Computed values

| Compound | Symmetry | Case | experimental value | Theory | Remark | Result |
|---|---|---|---|---|---|---|
| Ta4ReWMnFe | Pmm2 | - | - | PET-OMat-S (machine-learned potential) | - | wavenumber of the lowest-lying optical phonon at the Brillouin zone centre (negative if imaginary) 59.88 1/cm |
| HfZr5O6 | P-62m | - | - | optB86b-vdW | - | cell volume per atom 12.8 Å3/atom |
| Ca4GeTe2S3 | C2 | - | - | PBEsol | - | computed bandgap energy 1.56 eV |
| dinickel silicide (Ni2Si) | Pnma | -1.5% (100) biaxial strain | unstrained Ni2Si (Pnma): volume = 10.92 Å³/atom (diffraction) | HSE06 | - | cell volume per atom 10.6 Å3/atom |
| C4H12Br4CuN2 | C2/c | at 12 GPa | - | rVV10 | - | wavenumber of the lowest-lying optical phonon at the Brillouin zone centre (negative if imaginary) 41.14 1/cm |
| AuHg2GaTe4 | I-4 | - | - | MACE-MPA-0 (machine-learned potential) | without LO-TO splitting | highest phonon wavenumber at q = 0 (without LO–TO splitting) 165 1/cm |
| tellurium(VI) oxide (TeO3) | Ama2 | - | TeO3 (R-3c): volume = 11.35 Å³/atom (diffraction) | r2SCAN+D3(BJ) | - | cell volume per atom 15.0 Å3/atom |
| C17H10N5O8S4 | P-1 | - | - | HSE06+D3(BJ) | doubtful | average electron effective mass 6.58 mₑ |
| TiWAl10 | P312 | - | - | r2SCAN | - | mass density 4.476 g/cm^3; mean nearest-neighbour (NN) spacing 2.757 Å; unit-cell edge length a 4.895 Å; unit-cell parameter c 8.966 Å; mean Ti-site bond distance (CN = 12) 2.811 Å |
| stolzite (lead(II) tungstate) | - | +1% uniaxial deformation along [001] | - | r2SCAN | - | directional harmonic mean hole mass ⟨1/m_h*⟩⁻¹ 1.453 mₑ; E_strained − E_unstrained 0.232 meV per atom; tension-positive uniaxial stress 0.677 GPa |
| La5Nb2O12 | C2/m | +1.5% uniaxial deformation along [100] | - | PBEsol | - | D(E) averaged from about 0.4 eV below to about 0.4 eV above E_F 0.103 states/eV per atom; E_strained − E_unstrained 1.717 meV per atom; tension-positive uniaxial stress 2.483 GPa |
| CuScSe2 | P3m1 | - | - | PET-OMAD-S+D3(BJ) (machine-learned potential) | - | Hill shear modulus 29.80 GPa; E_Hill 80.31 GPa; c11 139.2 GPa; c12 64.32 GPa; c13 61.86 GPa; c33 135.4 GPa |
| Sc2IrNi2Pt | C2/c | - | - | PET-OMat-S (machine-learned potential) | - | ΔE_f -0.75 eV atom⁻¹ |
| NaCaLaBr6 | P3 | - | - | PBEsol | - | Hill shear modulus 15.14 GPa; E_Hill 39.75 GPa; c11 51.64 GPa; c12 23.04 GPa; c13 30.26 GPa |
| TiTaNbCo | F-43m | fixed TiTaMoCo cell | - | r2SCAN | - | c12 117.5 GPa; c44 60.43 GPa; largest single-site spin moment (m_max) 0.607 μB; VRH Poisson's ratio 0.323; aggregate compressional wave velocity V_P 5.129 km s⁻¹; polycrystalline transverse sound velocity 2.623 km s⁻¹ |
| YNbNi2Sn2 | R3m | - | - | r2SCAN | - | cell volume per atom 19.5 Å3/atom |